Computed values

Q: What does PET-OMAD-S (machine-learned potential) give for MgBePb2As4 in I-4?
A: The bulk modulus is 49 GPa.

Q: What does r2SCAN+D3(BJ)-ATM give for Ba<sub>2</sub>SbNbO<sub>6</sub> in C2/m, monoclinic?
A: The mean atomic volume is 15.2 Å^3/atom.

Task: estimate the G0W0+BSE result for beryllium acetylide in P4<sub>2</sub>/mnm, tetragonal.
Answer: refractive index at 589 nm including excitonic effects 2.559

Q: What does WC give for InGa<sub>2</sub>Zn in P4/mmm, tetragonal (on the lattice of InGa2Sn) (remark: doubtful)?
A: The mean carrier speed at the Fermi energy is 10.41 10⁵ m/s.

Task: estimate the DFT (PBEsol) result for ScPSe3 in P21/m.
Answer: electron effective mass m* 0.11 m_e

Q: What does PET-MAD-S 1.6 (machine-learned potential) give for CdZnSSe in P3m1 (-2.4% biaxial strain in the (0001) plane)?
A: The mean atomic volume is 23.3 Å^3/atom.

Task: estimate the MS2 result for ScInAl2N4 in P2/m (at 4 GPa).
Answer: mean atomic volume 9.9 Å^3/atom

Task: estimate the HISS result for In<sub>2</sub>Ga<sub>2</sub>AsP<sub>2</sub>Sb in P2, monoclinic (+1% biaxial strain in the (100) plane).
Answer: mean atomic volume 25.4 Å^3/atom

Task: estimate the PET-OMat-S+D3(BJ) (machine-learned potential) result for RbAgSe in P63/mmc.
Answer: elastic modulus C<sub>44</sub> 14.45 GPa, Poisson's ratio (Voigt–Reuss–Hill average) 0.258, longitudinal sound speed in the polycrystalline material 3.240 km/s, v<sub>t</sub> (polycrystal) 1.850 km/s and Θ<sub>D</sub> (elastic) 199.1 K

Task: estimate the DFT (PBEsol) result for Ge3C in Imm2.
Answer: E<sub>form</sub> 0.63 eV atom⁻¹

Task: estimate the r2SCAN meta-GGA result for ordered CdS<sub>0.25</sub>Te<sub>0.75</sub> in Amm2, orthorhombic (remark: without LO-TO splitting).
Answer: top zone-centre optical mode 238 cm-1

Task: estimate the rVV10 result for HfPtS3Se in Cm.
Answer: lowest zone-center optical phonon frequency (negative if imaginary) 68.21 cm-1

Task: estimate the WC result for ordered CaS<sub>0.5</sub>Se<sub>0.5</sub> in R-3m, rhombohedral (+0.75% biaxial strain in the (0001) plane).
Answer: ΔE vs. the undeformed cell 0.714 meV per atom and half-trace of the in-plane stress tensor (compression negative) 0.777 GPa

Q: What does r2SCAN meta-GGA give for YSc<sub>6</sub>InN<sub>8</sub> in Cmmm, orthorhombic?
A: The mean atomic volume is 12.0 Å^3/atom.

Q: What does SevenNet-0+D3(BJ) (machine-learned potential) give for Ca<sub>2</sub>Mg<sub>2</sub>SeS<sub>3</sub> in Amm2, orthorhombic?
A: The E<sub>form</sub> is -1.79 eV atom⁻¹.

Task: estimate the PET-OMat-S (machine-learned potential) result for Pb<sub>4</sub>CdSTe<sub>4</sub> in R-3m, rhombohedral.
Answer: mean atomic volume 32.3 Å^3/atom

Q: What does r2SCAN meta-GGA give for Cu<sub>5</sub>Sn in C2/m, monoclinic (on the lattice of Pt5Sn)?
A: The lowest zone-center optical phonon frequency (negative if imaginary) is 13.05 cm-1.

Q: What does DFT (PBEsol) give for MoWSe6 in P4/n (remark: doubtful: it relaxed to a cell whose proportions differ from the given one's by over 8%)?
A: The E<sub>form</sub> is -0.10 eV atom⁻¹.

Task: estimate the r2SCAN meta-GGA result for lanthana in R-3, rhombohedral.
Answer: a-axis lattice constant 6.272 Å, c-axis length 16.63 Å, volumetric mass density 5.730 g/cm^3 and mean nearest-neighbor separation 2.385 Å
When La2O3 (hexagonal, P-3m1) is measured, the density is 6.565 g/cm³.

Q: What does SevenNet-l3i5 (machine-learned potential) give for PbBiO<sub>2</sub>F in P2<sub>1</sub>/m, monoclinic (-0.75% uniaxial strain along [001])?
A: The mean atomic volume is 19.0 Å^3/atom.

Q: What does r2SCAN meta-GGA give for ordered Sn<sub>0.5</sub>Ge<sub>1.5</sub>Pb<sub>3</sub> in I-4m2, tetragonal?
A: The lowest zone-center optical phonon frequency (negative if imaginary) is 14.31 cm-1.

Q: What does PET-OMat-S (machine-learned potential) give for Ba<sub>3</sub>Sr<sub>3</sub>P<sub>3</sub>ICl<sub>2</sub> in Cm, monoclinic (-3.6% biaxial strain in the (001) plane, other dimensions held)?
A: The lowest zone-center optical phonon frequency (negative if imaginary) is 60.10 cm-1.

Task: estimate the r2SCAN meta-GGA result for scandium vanadate in Cmcm, orthorhombic (remark: without LO-TO splitting).
Answer: top zone-centre optical mode 954 cm-1
Measurements on ScVO4 (I41/a) find a highest zone-centre phonon of 826.1 cm⁻¹ (powder, Raman).

Task: estimate the HSE06 hybrid DFT result for manganese(II) pyroarsenate in C2/m, monoclinic (remark: not the ground state).
Answer: E<sub>form</sub> -1.62 eV atom⁻¹